First-principles data

1. (0001) ScSiSe₃ surface (P3̄1m): DFT (r2SCAN) ionization potential 6.4 eV
2. Fe₅CoGa₂ (Pbam): DFT (r2SCAN) formation energy -0.1 eV per atom
3. (011) CuAsTe surface (Pnma): RPBE adsorption energy of H by RPBE -0.05 eV, adsorption energy of OOH by RPBE 3.63 eV, adsorption energy of H less that of OOH by RPBE -3.68 eV
4. (112) Ba₃SnO₅ surface (I4/mcm): DFT (r2SCAN) surface energy 0.7 J/m²
5. Sr4Ti3O10 (I4/mmm), interstitial Mg: DFT (r2SCAN) (remark: may include the filling of a band) binding energy of one added Mg atom -2.19 eV, voltage for one added Mg atom -1.09 V
6. olivine-type Ca₂GeO₄: DFT (r2SCAN) electronic permittivity by r2SCAN 2.99
7. (112) Sr₄Cu₂O₇ surface (C2/m): DFT (r2SCAN) ionization potential 4.5 eV
8. YNbO4 (P2/c): hybrid DFT (HSE06) calculated least direct gap 5.44 eV, density 5.60 g/cm³, energy above competing phases -96 meV/atom [measured: YNbO4 (C2/c): band gap = 4.1 eV; YNbO4 (β-fergusonite, C2/c): density = 5.57 g/cm³ (calculated from cell)]
9. CdMn₃₁N₃₂ (I4/mmm): DFT (r2SCAN) formation energy -0.5 eV per atom
10. (104) Sc₃TiNi₄ surface (P4/mmm), spin-restricted: DFT (r2SCAN) surface energy 1.5 J/m²
11. HfO₂ (Pbcn): DFT (r2SCAN) formation energy -3.8 eV per atom [measured: HfO2 (phase not stated): formation enthalpy = -1113 kJ/mol (298 K)]
12. MnPt (P4/mmm): DFT (r2SCAN) volume 15 Å³ per atom [measured: volume = 13.79 Å³/atom (diffraction)]
13. Hg2Cd3SeS4 (I-4m2), Cu on Cd's site: r2SCAN+rVV10, against HSE06's band edges defect's acceptor level, above the valence-band top 0.59 eV, defect's deepest level, from the nearer band edge 0.45 eV, peak of the defect's emission 0.27 eV, defect's classical barrier to capture 0.11 eV
14. Fe5Pt6Ge (Immm), (001) surface: DFT (r2SCAN) surface energy 1.9 J/m²
15. ZrGaGe (I4₁/amd): DFT (r2SCAN) formation energy -0.6 eV per atom
16. Cd2Si2AsP3 (C2): r2SCAN+rVV10 density 4.30 g/cm³, energy above competing phases 3 meV/atom, cohesive energy 3.50 eV/atom
17. VO₂(M1): r2SCAN+U+rVV10 formation energy -2.5 eV per atom [measured: formation enthalpy = -717.6 kJ/mol (alpha, monoclinic, 298 K)]
18. Zn₄Ni₅Te₃O₁₈ (C2/c): r2SCAN+U bulk modulus 154 GPa
19. Hf3Co2Si3 (Cmcm), (010) surface: DFT (r2SCAN) surface energy 2.0 J/m²
20. CaPtCd (Pnma), (112) surface: DFT (r2SCAN) work function 3.6 eV
21. ordered Ta₀.₇₅Nb₀.₂₅VO₅ (Pm): DFT (r2SCAN) density 4.18 g/cm³, energy above competing phases 0 meV/atom, cohesive energy 6.58 eV/atom
22. Ca3Cu4Sn4 (Immm), (121) surface: DFT (r2SCAN) surface energy 0.8 J/m²
23. Na4Ni5O10 (P-1): r2SCAN+U+rVV10 density 4.75 g/cm³, energy above competing phases 0 meV/atom
24. Nb₅Ni₄P₄ (I4/m): DFT (r2SCAN) formation energy -0.9 eV per atom